{"compound": "SnSi3CGe3", "space_group": "Pm", "method": "r2SCAN", "density of states within about 0.2 eV of the Fermi energy [states/eV per atom]": 0.118}
{"compound": "In7PAs6", "space_group": "R3m", "method": "PBE", "formation energy from the elements [eV atom⁻¹]": -0.24}
{"compound": "Pb2HgS3", "space_group": "P-3m1", "method": "PBE", "computed min. direct gap [eV]": 0.529}
{"compound": "SnPt2S6", "space_group": "P-3m1", "method": "rev-vdW-DF2", "remark": "doubtful: the gap is so narrow that the bands may be inverted", "me* [m₀]": 0.56}
{"compound": "Au2O3", "space_group": "Fdd2", "method": "PBE", "average volume per atom [Å3/atom]": 13.9, "expt.": "volume = 12.95 Å³/atom (diffraction)"}
{"compound": "CdTiH3F3", "space_group": "Pmmm", "system": "+1.2% uniaxial strain along [010]", "method": "SevenNet-0 (machine-learned potential)", "strain energy [meV atom⁻¹]": 1.231, "uniaxial normal stress (compression negative) [GPa]": 1.801}
{"compound": "β-silicon carbide", "system": "+2.4% uniaxial strain along [001], other dimensions held", "method": "GW (G0W0 from LDA)", "computed min. direct gap [eV]": 5.666, "expt.": "unstrained SiC (cubic, F-43m): smallest direct gap = 6.0 eV (300 K)"}
{"compound": "Hf2ZrS2Se4", "system": "2D sheet", "method": "r2SCAN", "computed E_gap [eV]": 0.97}